Computed values

Sb4S3Se3 in P21/m was studied in r2SCAN meta-GGA, where its m$_{e}$* equals 0.34 m₀.

A neutral oxygen vacancy (site 2 of 4) in trigonal ordered Mg$_{0.25}$Zn$_{0.75}$O in No. 156 (supercell of 32 atoms) was studied in DFT (PBEsol), where its mean outward relaxation of the nearest neighbours around the defect equals -0.102 Å and its largest atomic shift in the host crystal equals 0.156 Å.

FeB-type hafnium monosilicide was studied in rev-vdW-DF2, where its DOS near E$_{F}$ (about ±0.2 eV) equals 0.215 states/eV per atom.

A platinum-on-nickel substitution (site 2 of 4) in tetragonal ZnNi$_{3}$Fe$_{2}$ in No. 123 (16.7% Pt substitution) was studied in WC (remark: doubtful), where its DOS near E$_{F}$ (about ±0.4 eV) equals 0.806 states/eV per atom, its spin polarization P close to the Fermi level equals -16.66 %, its total magnetization of the cell equals 6.581 μB and its maximum atom-resolved spin moment equals 2.695 μB.

A (111)-oriented surface of cubic lead difluoride (d$_{slab}$ = 13.8 Å) was studied in HSE06@PBE, where its computed E$_{g}$^dir equals 5.771 eV. Experiment gives bulk PbF2 (cubic, Fm-3m) a band gap of 5.0 eV.

Within DFT-LDA, monoclinic ordered Mg$_{0.5}$Cd$_{0.5}$SnO$_{3}$ in No. 8 is found to have a mean atomic volume of 13 Å3/atom.

Within DFT-LDA, a (110)-oriented surface of white tin (elemental tin) (d$_{slab}$ = 10.5 Å) is found to have a DOS near E$_{F}$ (about ±0.2 eV) of 0.558 states/eV per atom.

A 2D sheet of rhombohedral Hf$_{3}$SSe$_{5}$ in No. 146 (2 monolayers) was studied in optB88-vdW, where its conduction band minimum below the vacuum level equals 5.2 eV.

Within PET-OMat-S (machine-learned potential), a lutetium-on-yttrium substitution in trigonal YCe$_{2}$O$_{3}$ in No. 164 (1 out of 4) is found to have an energy of substitution of -0.1 eV.

Within DFT (PBEsol), hexagonal AgLa$_{3}$GeS$_{7}$ in No. 173 is found to have an E$_{form}$ of -1.6 eV per atom.

Within DFT (PBEsol), Si substituting for P (next to 4 Ga) in Ga5AlP6 in C222 (1 in 12) is found to have a computed max. energy gap near E$_{F}$ of 1.106 eV and a computed highest occupied to lowest unoccupied eigenvalue gap of 0.000 eV.

Within PBE0@PBE, orthorhombic BAlN$_{2}$ in No. 31 is found to have a computed electronic band gap of 6.2 eV.

Within HSE06@PBE, a (11$\bar{2}$0)-oriented surface of wurtzite zinc(II) oxide in No. 186 (d$_{slab}$ = 4.9 Å) is found to have a computed electronic band gap of 3.2 eV. Measurements on bulk ZnO (P63mc) find a band gap of 3.4 eV.

A (001)-oriented surface of orthorhombic iron monoboride (FeB) in No. 63 (d$_{slab}$ = 5.9 Å) was studied in DFT (PBE), where its DOS near E$_{F}$ (about ±0.2 eV) equals 0.780 states/eV per atom, its spin polarization P close to the Fermi level equals -50.51 % and its maximum atom-resolved spin moment equals 1.778 μB.

A (110)-oriented surface of Heusler SnMnNi$_{2}$ (d$_{slab}$ = 8.4 Å) was studied in r2SCAN meta-GGA, where its DOS near E$_{F}$ (about ±0.2 eV) equals 0.589 states/eV per atom, its spin polarization P close to the Fermi level equals -23.06 % and its maximum atom-resolved spin moment equals 4.068 μB.

A neutral gallium vacancy (site 1 of 2) in trigonal AlGa$_{2}$As$_{3}$ in No. 156 (pure-element reservoirs, 24-atom supercell) was studied in revPBE (remark: doubtful: it includes the strain energy of another functional's geometry), where its E$_{f}$ equals 2.9 eV.

monoclinic ReGe$_{2}$ in No. 12 was studied in r2SCAN meta-GGA, where its unit cell dimension a equals 9.049 Å, its cell length b equals 3.205 Å, its unit-cell edge length c equals 7.528 Å, its density ρ equals 11.40 g/cm^3, its average nearest-neighbor distance equals 2.544 Å and its conventional unit-cell parameter β equals 117.8 °.

Within rev-vdW-DF2, a phosphorus-on-silicon substitution (site 3 of 8) in monoclinic Ge$_{3}$Si$_{4}$ in No. 8 (6.25% P substitution) is found to have a computed max. energy gap near E$_{F}$ of 0.476 eV and a computed highest occupied to lowest unoccupied eigenvalue gap of 0.000 eV.

Within vdW-DF-C09, Nb substituting for Ta in HfTaSi in Fmmm (8.33% Nb) is found to have a DOS near E$_{F}$ (about ±0.4 eV) of 0.535 states/eV per atom.

Within DFT (PBEsol), a neutral silicon vacancy (site 2 of 14) in trigonal GeSi$_{14}$C in No. 156 (pure-element reservoirs, 48-atom supercell) is found to have an E$_{f}$ of 2.8 eV.

tetragonal ordered Hf$_{0.25}$Zr$_{0.5}$Ti$_{0.25}$O$_{2}$ in No. 111 was studied in DFT (PBE), where its highest Γ-point phonon frequency of the simulation cell equals 714.5 1/cm and its ΔH$_{mix}$ relative to Zr$_{3}$TiO$_{8}$ (P$\bar{4}$3m) and Hf$_{3}$TiO$_{8}$ (P$\bar{4}$3m) equals 0.454 meV/atom.

Within r2SCAN meta-GGA, orthorhombic AlNbTa$_{2}$CN$_{3}$ in No. 25 is found to have an E$_{form}$ of -1.0 eV per atom.

Within DFT-LDA, alpha-PbO2-type germanium oxide is found to have a computed electronic band gap of 1.7 eV. As measured, GeO2 (rutile, P42/mnm) has a band gap of 4.68 eV.

A neutral nitrogen vacancy (site 3 of 4) in orthorhombic Nb$_{5}$Hf$_{3}$N$_{8}$ in No. 25 (supercell of 32 atoms) was studied in DFT (PBEsol), where its mean outward relaxation of the nearest neighbours around the defect equals 0.009 Å and its largest atomic shift in the host crystal equals 0.030 Å.

An iron-on-chromium substitution in a sheet of Mn$_{2}$CrO$_{6}$ (1 out of 4) was studied in DFT (PBEsol) (remark: doubtful: the moment doesn't fit the electron count, so bands are partly filled on this k-mesh), where its total magnetization of the cell equals 32.23 μB and its maximum atom-resolved spin moment equals 2.824 μB.

A sheet of ZrTiSe2Te2 in Pm (1 layer) was studied in DFT-LDA, where its energy of cleavage equals 0.4 J/m2.

Within HSE06@PBE, a 2D sheet of matlockite-type PbFBr (2 monolayers) is found to have a conduction band minimum below the vacuum level of 4.1 eV.

Within DFT (PBEsol), orthorhombic NiCo$_{5}$FePt in No. 71 is found to have a mean atomic volume of 11 Å3/atom.

Within DFT (PBEsol), a neutral cobalt antisite on the silicon site in fluorite-type cobalt disilicide in No. 225 (supercell of 24 atoms) is found to have a DOS near E$_{F}$ (about ±0.4 eV) of 0.412 states/eV per atom, a spin polarization P close to the Fermi level of -0.54 %, a total magnetization of the cell of 0.627 μB and a maximum atom-resolved spin moment of 0.516 μB.

monoclinic scandium orthotantalate (ScTaO$_{4}$) in No. 4 was studied in HSE06 hybrid DFT, where its computed electronic band gap equals 4.6 eV.

Within DFT (PBEsol), a neutral Se-on-Te antisite (site 2 of 2) in Tl8SeS4Te3 in Cmm2 (32-atom cell) is found to have a mean outward relaxation of the nearest neighbours around the defect of -0.082 Å and a largest atomic shift in the host crystal of 0.088 Å.

Within DFT-LDA, the (11-20) surface of CdHgSSe in R3m (6.3 Å film) is found to have an average nearest-neighbor distance of 2.489 Å, a slab thickness between the outermost nuclei of 4.614 Å and a smallest interatomic separation of 2.442 Å.